First-principles data

DFT (PBEsol) predicts that Zr$_{2}$FeIr in P4/mmm (remark: doubtful) has a volume of 16.6 Å³/atom.

DFT (LDA) gives CaFe$_{2}$B$_{2}$ in I4/mmm a density of states within about 0.4 eV of the Fermi level of 0.761 states/eV per atom, a shear modulus (Hill average) of 60.88 GPa, a Young's modulus (Hill average) of 148.9 GPa, a highest zone-centre vibration of the computed cell of 666.1 cm⁻¹, a largest spin moment on one atom of 0.650 μB and a magnetocrystalline anisotropy (positive for an easy axis) of 0.000 meV/atom.

DFT (PBEsol) predicts that Zr$_{2}$Co$_{3}$NiSi$_{4}$ in P$\bar{4}$m2 has a volume of 13.2 Å³/atom.

hybrid DFT (HSE06) predicts that Sn2ZrS4Te2 in P-3m1 (at 2 GPa) has a density of states within about 0.2 eV of the Fermi level of 0.183 states/eV per atom.

GLLB-SC predicts that a nanosheet of ordered In$_{0.5}$Ga$_{0.5}$S$_{0.5}$Se$_{0.5}$ has a hole mass (harmonic mean over directions) of 0.713 m_e.

DFT (LDA) predicts that RhSn$_{4}$ in P3$_{1}$21 (at 2 GPa) has a theoretical band gap of 0.00 eV.

MACE-MPA-0 (machine-learned potential) gives YRu3AlSn in P63/mmc (+2.4% biaxial strain in the (0001) plane) an energy relative to the unstrained cell of 9.640 meV/atom and a mean in-plane stress, positive in tension of 3.350 GPa.

DFT (PBEsol) gives Rb$_{2}$PbS$_{2}$ in Ibam a mean electron mass of 1.12 m_e.

Experimentally, Cu2SnTe3 (Imm2) has a = 4.274, b = 12.833 Å (powder XRD, on the paper's own axes). Experimentally, Cu2SnTe3 (phase not stated) at ambient pressure has a density of 6.31 g/cm³ (X-ray). DFT (r2SCAN) gives Cu2SnTe3 in Imm2 (at 1 GPa) a lattice constant a of 4.335 Å, a lattice constant b of 12.91 Å, a lattice constant c of 6.043 Å, a density of 6.175 g/cm³, a mean distance to the nearest neighbour of 2.593 Å and a shortest distance from Cu to its first shell of neighbours of 2.554 Å.

r2SCAN+SOC gives Ba$_{2}$SrCu$_{3}$As$_{3}$ in R32 (R32 order with 58% unlike pairs) a volume of 24.2 Å³/atom.

SevenNet-l3i5 (machine-learned potential) predicts that CoPtCu$_{5}$ in R3m (+2.4% biaxial strain in the (0001) plane) has an energy relative to the unstrained cell of 13.82 meV/atom and a mean in-plane stress, positive in tension of 7.011 GPa.

GFN1-xTB (tight binding) predicts that GeC in P63/mmc (-3.6% uniaxial strain along [0001]) (remark: doubtful: it relaxed to a cell whose proportions differ from the given one's by over 8%) has a volume of 18.5 Å³/atom.

Experimentally, CuGaS2 (I-42d) has a hole mass of 0.69 m_e (single crystal, Hall-effect analysis). DFT (PBEsol) predicts that CuAu-ordered CuGaS$_{2}$ in P$\bar{4}$m2 has a hole mass (harmonic mean over directions) of 0.264 m_e, a shear modulus (Hill average) of 35.75 GPa, a Young's modulus (Hill average) of 94.62 GPa, an elastic constant C11 of 147.1 GPa and an elastic constant C12 of 47.02 GPa.

revTPSS predicts that Sr$_{2}$Cr$_{2}$O$_{5}$ in Pmmm (spins ferromagnetic) (remark: doubtful) has a net moment of 0.58 μB/atom.

In experiments on RuI3 (phase not stated), the formation enthalpy is -65.7 kJ/mol, or -0.17 eV/atom (298 K). vdW-DF-cx predicts that alpha-RuI$_{3}$ in R$\bar{3}$ has an energy of formation of -0.54 eV/atom.

DFT (r2SCAN) predicts that Nb2MnCu9 in P4/mmm (on the lattice of Nb2MnPt9) has a net moment of 0.72 μB/atom.